Calculated properties

When TaNb in Cmmm is calculated with PET-OMat-S (machine-learned potential), the volume per atom is 18.3 Å³ per atom. When CoWP in Pnma, orthorhombic (-2.4% biaxial strain in the (001) plane) is calculated with GGA-PBE, the volume per atom is 11.9 Å³ per atom. We ran DFT-LDA on ZrMoS₄ in P-6m2, hexagonal and found that its volume per atom is 18.9 Å³ per atom. We ran GGA-PBEsol on Ni₃Al in Pmmn, orthorhombic and found that its volume per atom is 10.9 Å³ per atom. When SrCd₂S₃ in Cmmm, orthorhombic is calculated with WC, the volume per atom is 25.3 Å³ per atom. When Ta₂WRu in P4/mmm, tetragonal is calculated with GGA-PBE, the volume per atom is 16.5 Å³ per atom. When Ge3Si in P3m1 (+2.4% biaxial strain in the (0001) plane) is calculated with AM05, the volume per atom is 23.2 Å³ per atom. We ran MACE-MPA-0 (machine-learned potential) on NbTiSi₄ in C2/m, monoclinic and found that its volume per atom is 14.6 Å³ per atom. When rock-salt YN in Fm-3m is calculated with PET-OMat-S (machine-learned potential), the volume per atom is 14.7 Å³ per atom. Experimentally, it has a volume of 14.50 Å³/atom (diffraction). We ran GGA-PBEsol on AuNiO2 in P63/mmc (-1.5% uniaxial strain along [1-100]) and found that its volume per atom is 11.1 Å³ per atom. We ran PET-OMAD-S (machine-learned potential) on Se in C2/m, monoclinic (at 4.5 GPa) and found that its volume per atom is 20.6 Å³ per atom. In experiments on Se (P21/c) at ambient pressure, the volume is 29.25 Å³/atom (150 K, diffraction). When Mg₄SnGeSi₂N₈ in P1, triclinic (+2% uniaxial strain along [001]) is calculated with GGA-PBEsol, the volume per atom is 11.8 Å³ per atom. We ran SCAN on zincblende AlN and found that its volume per atom is 10.4 Å³ per atom. As measured, AlN (P63mc) has a volume of 10.43 Å³/atom (diffraction). We ran GGA-PBEsol on rutile NiF₂ in P4₂/mnm, tetragonal (remark: not the ground state) and found that its volume per atom is 10.9 Å³ per atom. Experiment gives it a volume of 11.12 Å³/atom (diffraction). When TaNbN₂ in P-6m2, hexagonal (-2.4% biaxial strain in the (0001) plane) is calculated with MACE-MPA-0 (machine-learned potential), the volume per atom is 10.5 Å³ per atom. We ran GGA-PBE on Sr2TiSnO6 in I4/m and found that its volume per atom is 13.0 Å³ per atom. When W₃GeSi₅ in Cm, monoclinic (-1.5% uniaxial strain along [010]) is calculated with r²SCAN, the volume per atom is 13.6 Å³ per atom. When Cd₂InGaO₅ in P6₃/mmc, hexagonal (+1.6% biaxial strain in the (10-10) plane) is calculated with MACE-MPA-0 (machine-learned potential), the volume per atom is 14.3 Å³ per atom. When Ta₃Al₃C₅ in P6₃/mmc, hexagonal (at 15 GPa) is calculated with GGA-PBEsol, the volume per atom is 10.4 Å³ per atom. When InGaAl₂P₄ in Amm2, orthorhombic is calculated with GGA-PBEsol, the volume per atom is 21.5 Å³ per atom. When BaAl₂ZrO₆ in R32, rhombohedral (at 3 GPa) is calculated with rigid-ion Morse (force field), the volume per atom is 10.7 Å³ per atom. We ran GGA-PBEsol on NbSe₂F in Amm2, orthorhombic (at 8 GPa) and found that its volume per atom is 23.2 Å³ per atom. We ran GGA-PBEsol on Mn3CuAs2 in P4mm (+2.4% uniaxial strain along [110]) and found that its volume per atom is 13.4 Å³ per atom. We ran PBE+D3(BJ) on ZrSe₂ in P-3m1, trigonal (+2% uniaxial strain along [1-100]) and found that its volume per atom is 24.5 Å³ per atom. When Cd₄Zn₂Se₃Te₃ in Cm, monoclinic (-1.2% uniaxial strain along [010]) is calculated with GGA-PBE, the volume per atom is 30.6 Å³ per atom. We ran MEAM (force field) on B2 MnNi (+2.4% biaxial strain in the (110) plane) (remark: not the ground state) and found that its volume per atom is 11.9 Å³ per atom. In the lab, unstrained MnNi (Pm-3m) shows a volume of 13.23 Å³/atom (diffraction). When BaCuSnS4 in I4mm is calculated with revPBE, the volume per atom is 25.7 Å³ per atom. When Si₂CGe in I-42d, tetragonal (-1% biaxial strain in the (001) plane) is calculated with r²SCAN, the volume per atom is 14.7 Å³ per atom. When MgMnTe₂ in P-4m2, tetragonal (+1.2% uniaxial strain along [001]) is calculated with MACE-MPA-0+D3(BJ) (machine-learned potential), the volume per atom is 32.3 Å³ per atom. We ran GGA-PBEsol on KVAs in P4/nmm, tetragonal and found that its volume per atom is 26.8 Å³ per atom. We ran GGA-PBEsol on 4H-SiC in P63mc (+1% biaxial strain in the (11-20) plane) and found that its volume per atom is 10.5 Å³ per atom. As measured, unstrained SiC (R3m) has a volume of 10.33 Å³/atom (diffraction). We ran vdW-DF2 on ZrSi₄CGe₄ in R3m, rhombohedral (at 3 GPa) and found that its volume per atom is 20.9 Å³ per atom.